1. AsO2 (arsenic dioxide) (#53), at 4.5 GPa: rev-vdW-DF2 atomic volume 12.7 Å^3/atom [observed: AsO2 (Pnma) at ambient pressure: volume 13.63 Å³/atom (diffraction)]
2. GeS2 (germanium(IV) sulfide) (#72): PET-OMat-S (machine-learned potential) (remark: doubtful: it relaxed to a cell whose proportions differ from the given one's by over 8%) atomic volume 34.6 Å^3/atom [observed: GeS2 (I-42d): volume 22.88 Å³/atom (diffraction)]
3. Cd4Se2STe (#121): PET-OMat-S (machine-learned potential) atomic volume 30.4 Å^3/atom
4. Ba3GeO5 (#215): rigid-ion Morse (force field) atomic volume 19.9 Å^3/atom
5. PtRu (#51): PET-OMat-S (machine-learned potential) atomic volume 14.7 Å^3/atom
6. ErAuAg4 (F-43m): PET-OMat-S (machine-learned potential) (remark: not the ground state) atomic volume 19.5 Å^3/atom
7. ZnCdSSe (#160): PET-MAD-S 1.6 (machine-learned potential) atomic volume 24.0 Å^3/atom
8. Nb8TaZr3 (#160), +0.5% biaxial strain in the (10-10) plane: DFT-r2SCAN atomic volume 19.8 Å^3/atom
9. Cd3PbSe2S2 (#1), P1 order with 68% unlike pairs: DFT-PBEsol atomic volume 26.8 Å^3/atom
10. CdS (cadmium sulphide) (#156): Stillinger-Weber (force field) atomic volume 24.8 Å^3/atom [observed: CdS (F-43m): volume 24.81 Å³/atom (diffraction)]
11. Zn2Cd4S3Te3 (#8), -0.5% biaxial strain in the (001) plane: DFT-r2SCAN atomic volume 27.6 Å^3/atom
12. AlFeKH6 (#149): DFT-r2SCAN atomic volume 10.3 Å^3/atom
13. SnTiMg4O8 (#2), -1% biaxial strain in the (001) plane: DFT-r2SCAN atomic volume 12.0 Å^3/atom
14. A15 IrTi3 (#223), +1.5% uniaxial strain along [110]: DFT-HSE06 atomic volume 15.5 Å^3/atom [observed: unstrained IrTi3 (Pm-3n): volume 15.71 Å³/atom (diffraction)]
15. kravtsovite (Ag2PdS): DFT-r2SCAN atomic volume 17.4 Å^3/atom
16. BiPbRb (#186): DFT-PBEsol atomic volume 41.4 Å^3/atom
17. chrysene (C18H12), at 1 GPa: HSE06+D3 atomic volume 8.9 Å^3/atom [observed: C18H12 (C2/c) at ambient pressure: volume 9.49 Å³/atom (125 K, diffraction)]
18. Ba2AgAuIn (Pmmn): DFT-PBEsol atomic volume 29.8 Å^3/atom
19. Tl3Pu (#221), +1.5% biaxial strain in the (111) plane: DFT-PBEsol atomic volume 26.2 Å^3/atom
20. Se (R-3m), at 2 GPa: PET-OMat-S+D3(BJ) (machine-learned potential) atomic volume 23.0 Å^3/atom [observed: Se (P21/c) at ambient pressure: volume 30.28 Å³/atom (diffraction)]
21. Zn2SbNi3O8 (#166): DFT-r2SCAN (remark: not the ground state) atomic volume 10.7 Å^3/atom
22. MnBa2P2O8 (#12): DFT-PBEsol atomic volume 16.1 Å^3/atom [observed: MnBa2P2O8 (P21/c): volume 14.89 Å³/atom (diffraction)]
23. Ga7N3As3Sb (#44): DFT-PBEsol atomic volume 17.8 Å^3/atom
24. RhNi4La2B4 (#69): DFT-PBEsol atomic volume 12.5 Å^3/atom